Calculations on tungsten diphosphide (space group C2/m, #12) (-2.25% uniaxial strain along [100]) with DFT (PBEsol) yield an a-axis length of 8.271 Å, a lattice parameter b of 3.158 Å, a length of lattice vector c of 7.470 Å, a ρ_calc of 9.537 g/cm^3, an avg. NN distance rNN of 2.362 Å and a shortest P–X distance (X in the first shell) of 2.162 Å. In the lab, WP2 (alpha, monoclinic OsGe2-type, C2/m) shows a = 8.49, b = 3.162, c = 7.456 Å (single crystal, single-crystal X-ray diffraction, on the paper's own axes). In the lab, unstrained WP2 (α, C2/m) shows a density of 9.3 g/cm³.